1. Ag3 O4 Sb1 in P-43n, #218: SevenNet-0 (machine-learned potential) Hill shear modulus 10.93 GPa, Hill-averaged Young's modulus 31.25 GPa, C11 93.47 GPa, C12 63.45 GPa, C44 8.83 GPa, ω_max(Γ) of the simulation cell 613.5 1/cm
2. Mn1 Rb2 S2 in Ibam, #72, Au at the Mn position (AuMn), 1 in 6: r2SCAN meta-GGA (remark: not the ground state) cell parameter a 7.166 angstrom, b 13.03 angstrom, unit-cell parameter c 6.563 angstrom, avg. dopant–NN distance (4 neighbors) 2.765 angstrom, change in average atomic volume 1.968 %
3. C2 Mo1 Ti1 (11-20) surface in P-6m2, #187, 3.6 Å film: SevenNet-0 (machine-learned potential) E_surf 1.89 J m⁻²
4. Ag1 Ti2 Zn1 (110) surface in P4/mmm, #123, 4.0 Å film: DFT-LDA DOS near E_F (about ±0.2 eV) 1.385 states/eV per atom, DOS spin polarization near E_F -0.29 %, largest single-site spin moment (m_max) 0.648 μB
5. CuAu-ordered Ga0.5Al0.5As in P-4m2, #115: SevenNet-l3i5 (machine-learned potential) bulk elastic modulus 63 GPa
6. Pt1 Si4 Ti3 in Pm, #6: DFT (PBEsol) DOS near E_F (about ±0.4 eV) 0.607 states/eV per atom
7. lithium gallate (110) surface in P4/mmm, #123, 6.4 Å film: DFT (PBE) calculated band gap E_g 0.46 eV [lab value: bulk LiGaO2 (Pna21): band gap 5.6 eV (powder, optical band gap)]
8. ordered Mg0.25Zn0.75Te in P63mc, #186: DFT (PBE) ρ_calc 4.932 g/cm³, average nearest-neighbour interatomic distance 2.695 angstrom, cell parameter a 8.845 angstrom, unit-cell parameter c 7.264 angstrom, average nearest-neighbor distance around Mg (CN = 4) 2.799 angstrom, average nearest-neighbor distance around Zn (CN = 4) 2.686 angstrom
9. Ga2AlP2As in P3m1, Si substituting for P (next to 3 Al and 1 Ga), 1 in 8: HSE06 hybrid DFT calculated largest spacing between adjacent energy levels near the Fermi level 1.631 eV, calculated E_gap (HOMO-LUMO) 0.000 eV
10. Cd1 S1 Se1 Zn1 (11-20) surface in P3m1, #156, 4.1 Å film: PW91 E_vac − E_CBM 3.51 eV
11. hafnia in Pca21, #29: PET-OMAD-S+D3(BJ) (machine-learned potential) atomic volume 10.8 Å3/atom [lab value: HfO2 (P21/c): volume 11.53 Å³/atom (diffraction)]
12. Al5 Ti3 in Pmmm, #47, neutral Ti antisite on the Al site (TiAl) (site 1 of 4), 32-atom cell, Ti-rich: PET-OMAD-S (machine-learned potential) E_form 0.06 eV
13. gold: DFT (PBE) cell parameter a 4.154 angstrom [lab value: a = 4.08 Å (fcc)]
14. CoNbO4 in C2/m: DFT (PBE) (remark: doubtful: it includes the strain energy of another functional's geometry) enthalpy of formation -1.95 eV/atom
15. Hf3 Se8 Sn1 in P-3m1, #164, neutral vacant Se site (VSe) (next to 3 Hf), 36-atom cell: optB88-vdW DOS near E_F (about ±0.4 eV) 0.135 states/eV per atom
16. AuCu3-type ScIn3 (111) surface, 12.9 Å film: PW91 electron work function 3.84 eV